Computed values

Crystal	Symmetry	Case	Functional	Remark	Electron affinity χ [eV]	measured
WSSe	-	isolated sheet	GGA-PBEsol	doubtful	3.97	-
HfSSe	-	neutral antisite Se on the S sublattice in a sheet, 36-atom cell	HSE	-	4.95	-
MgCO3	Pnma	(110) surface, 7.0 Å film	revTPSS	-	2.41	-
NaSbTe2(11-20) surface	R-3m, rhombohedral	6.5 Å film	LDA	-	4.47	-
HfTiSrBaO6(100) surface	I-4, tetragonal	8.5 Å film	GGA-PBEsol	-	3.21	-
C	-	Si substituting for C in a sheet, under +3.2% of biaxial strain in its plane, 1 in 32	HSE03	-	4.21	-
TiSnS4	-	(110) film, about 8 Å thick (on the ordered crystal's own axes), with Te for the outermost S	LDA	-	5.71	-
Bi2Sb2SeTe5	C2/m, monoclinic	isolated sheet, 2 layers	r2SCAN+rVV10	-	4.42	-
2H-aluminum phosphide(10-10) surface	-	6.7 Å film	r2SCAN+D3(BJ)	-	3.81	-
SnGeN2(010) surface	Ima2, orthorhombic	11.5 Å film	LDA	-	4.03	-
pyrite-type HAlO2(001) surface	-	7.1 Å film	HSE06@PBE	-	2.40	-
Al4GaAs5(010) surface	Cm, monoclinic	6.0 Å film	HSE06@PBE	-	4.70	-
B2AsSb(11-20) surface	R3m, rhombohedral	3.5 Å film	LDA	-	4.22	-
zinc selenide	-	(110) thin film, about 10 Å thick, with O for the outermost Se	revPBE	-	4.52	-
Ba2YTaO6	Fm-3m	(110) surface, 9.0 Å film	GGA-PBE	-	3.04	-
tetragonal strontium titanate(100) surface	I4/mcm, tetragonal	11.1 Å film	GGA-PBE	-	3.63	SrTiO3 (perovskite, Pm-3m): electron affinity 4.1 eV (single crystal)